First-principles data

Formula  Space group  System  Functional  Remark  Result  measured
S  Pm-3m  at 1.5 GPa  rSCAN  -  density of states within about 0.2 eV of the Fermi energy 0.435 states/eV per atom  -
Hg4GeSTe4  I4mm  on the lattice of Pb4GeSTe4  HSE  -  density of states within about 0.2 eV of the Fermi energy 0.383 states/eV per atom  -
C10H11NTe  #2  at p = 2 GPa  rVV10  doubtful: the cell isn't fully relaxed  mean atomic volume 9.3 Å3/atom  C10H11NTe (P-1) at ambient pressure: volume 11.24 Å³/atom (294 K, diffraction)
Bi2O4Sr  #12  at p = 3 GPa  HSE03  -  calculated bandgap 3.28 eV  -
C2H3AuClN  #11  at p = 1 GPa  G0W0+BSE  -  lowest direct exciton binding energy 1.014 eV; energy of the lowest optically active exciton 4.512 eV; refractive index n at 589 nm with electron-hole interaction 1.954  -
Bi2Ge3Se6  #160  at p = 2 GPa  DFT-LDA  -  density of states within about 0.4 eV of the Fermi energy 0.210 states/eV per atom  -
Cd4P2RbSb  #166  same cell size and shape as RbCd4P2As  GGA-PBEsol  -  density of states within about 0.2 eV of the Fermi energy 0.068 states/eV per atom  -
CoNi3Pt4  #139  -  r²SCAN  doubtful: it includes the strain energy of another functional's geometry  E_form -0.14 eV per atom  -
Na8SF6  R-3  on the lattice of Ag8SF6  HSE12s  -  calculated bandgap 4.14 eV  -
orthorhombic-I O2Zr  -  -1.6% equibiaxial strain in (001)  HSE  -  calculated bandgap 5.53 eV  unstrained O2Zr (phase not stated): band gap 5.8 eV
C8H6N2O2S4  #2  at p = 6 GPa  r2SCAN+rVV10  -  reciprocal of the direction-averaged inverse hole effective mass 0.352 m0  -
Heusler Co2FeGe  #225  -  r²SCAN  -  density of states within about 0.2 eV of the Fermi energy 0.156 states/eV per atom; mean magnitude of the group velocity on the Fermi surface 9.721 10⁵ m/s; spin polarization around the Fermi energy 93.45 %; largest on-site spin moment 3.103 μ_B  -